* SnGe4Se2Te3(11-20) slab in R3m, #160, slab thickness = 6.2 Å: HSE12 (remark: doubtful: the cell's symmetry or starting geometry may have kept it from a lower structure) calculated lowest direct bandgap 1.356 eV
* CoPTe(100) slab in Pca21, #29, slab thickness = 5.8 Å: GW (G0W0 from r2SCAN) calculated lowest direct bandgap 0.715 eV
* MgAc2O4 in I4/mmm: DFT-HSE06 calculated lowest direct bandgap 4.078 eV, hole conductivity effective mass (directional harmonic mean) 1.354 m0
* Bi2MgTe4 in R-3m, #166, isolated sheet, 2-layer stack: HSE06+D3 calculated lowest direct bandgap 1.346 eV, hole conductivity effective mass (directional harmonic mean) 5.194 m0
* RaPo3 in P4/mbm, (100) surface, 16.5 Å film: DFT-HSE06 calculated lowest direct bandgap 1.295 eV
* Ba2TaN3 in C2/c, (001) surface, 13.2 Å film: HSE12s calculated lowest direct bandgap 2.836 eV
* CoAgK2H6(11-20) slab in P-3m1, #164, slab thickness = 8.4 Å: HISS calculated lowest direct bandgap 3.387 eV
* Zn2MgSSe2 in I-4m2, #119: DFT-HSE06 calculated lowest direct bandgap 2.958 eV, hole conductivity effective mass (directional harmonic mean) 0.401 m0
* BeGeN2(100) slab in Pna21, #33, slab thickness = 5.1 Å: DFT-HSE06 calculated lowest direct bandgap 3.340 eV; vs expt.: bulk BeGeN2 (Pmc21): band gap 4.9 eV (powder, diffuse reflectance)
* AlGa4N3P2(100) slab in C2, #5, slab thickness = 11.5 Å: DFT-HSE06 calculated lowest direct bandgap 1.135 eV
* CuMgAs(10-10) slab in P63mc, #186, slab thickness = 7.1 Å: DFT-r2SCAN calculated lowest direct bandgap 0.404 eV
* MgSrGe(001) slab in Pnma, #62, slab thickness = 16.9 Å: HISS calculated lowest direct bandgap 0.379 eV
* TiZrSr2O6(100) slab in I4/m, #87, slab thickness = 5.6 Å: DFT-r2SCAN calculated lowest direct bandgap 4.032 eV
* Zn2GeTe4 in I-42m, (101) surface, 21.3 Å film: DFT-HSE06 calculated lowest direct bandgap 1.741 eV
* IrP2 (iridium diphosphide) in P21/c, #14, (010) surface, slab thickness = 11.6 Å: DFT-HSE06 calculated lowest direct bandgap 0.749 eV
* ordered In0.5Al0.5N(010) slab in Pna21, #33, slab thickness = 10.0 Å: DFT-r2SCAN calculated lowest direct bandgap 1.654 eV; vs expt.: In0.5Al0.5N (alloy, wurtzite, P63mc): optical gap 2.56 eV (film, sputtered on sapphire, degenerate n-type 10^20-10^21 cm-3, Burstein-Moss shifted)
* Ga2In2P3As(11-20) slab in P3m1, #156, slab thickness = 10.1 Å: r2SCAN+D3(BJ) calculated lowest direct bandgap 1.617 eV
* GeAsSe in C2/m, #12, isolated sheet, 2-layer stack: HSE06+D3 calculated lowest direct bandgap 1.493 eV
* cotunnite PbCl2 in Pnma: TASK calculated lowest direct bandgap 4.920 eV; vs expt.: band gap 4.88 eV (orthorhombic, 298 K)
* ZnBaGe, (11-20) thin film, thickness of about 9 Å, with substitution of the outermost Ba by Ca: DFT-r2SCAN calculated lowest direct bandgap 0.185 eV
* Pt4SSe4Te3 in Pm, #6, isolated sheet, 1-layer slab: BEEF-vdW calculated lowest direct bandgap 0.853 eV
* ordered Ba0.5Ca0.5S(11-20) slab in P63/mmc, #194, slab thickness = 8.3 Å: DFT-HSE06 calculated lowest direct bandgap 3.090 eV
* BaZnO2 (barium zinc oxide) in Pnma, #62: DFT-HSE06 calculated lowest direct bandgap 3.917 eV
* GaAgP2S6 in C2, #5: HSE06+D3 calculated lowest direct bandgap 2.480 eV, hole conductivity effective mass (directional harmonic mean) 0.845 m0
* TiMgN2(11-20) slab in R-3m, #166, slab thickness = 13.5 Å: DFT-HSE06 calculated lowest direct bandgap 1.648 eV
* LiTaO3 (lithium metatantalate) in Cmcm, #63: SCAN calculated lowest direct bandgap 4.180 eV; vs expt.: LiTaO3 (R3c): smallest direct gap 4.9 eV (298 K)
* CdGeBr4 in C2/m, sheet, 1 layer: DFT-HSE06 calculated lowest direct bandgap 3.965 eV
* Pb5S2I6 in C2/m, sheet, 3 layers: HSE12s calculated lowest direct bandgap 2.481 eV, hole conductivity effective mass (directional harmonic mean) 1.019 m0; vs expt.: bulk Pb5S2I6 (C2/m): optical gap 2.0 eV (single crystal, 298 K, approximate value, reflectance)
* Sn2Te5 in C2/m, (100) surface, 17.5 Å film: TM calculated lowest direct bandgap 0.865 eV
* Ge3O4, (010) thin film, thickness of about 12 Å, with substitution of the outermost O by S: optPBE-vdW calculated lowest direct bandgap 1.368 eV
* PbSnO3 (lead metastannate) in C2/m, #12: DFT-PBEsol calculated lowest direct bandgap 2.138 eV; vs expt.: PbSnO3 (Fd-3m): band gap 2.8 eV (powder, UV-vis diffuse reflectance)
* ZnCdMgSe3 in Imm2, #44: HISS calculated lowest direct bandgap 2.707 eV